First-principles data

In experiments on ZnS (P63mc), the electron mass is 0.28 m_e (experimental value quoted from Madelung's 1992 compilation). At the PBE level, wurtzite zinc(II) sulfide shows an electron band mass of 0.17 m₀.
In the lab, PtSb (P63/mmc) shows a volume of 20.10 Å³/atom (diffraction). At the PBEsol level, stumpflite (PtSb) shows an atomic volume of 21 A^3/atom.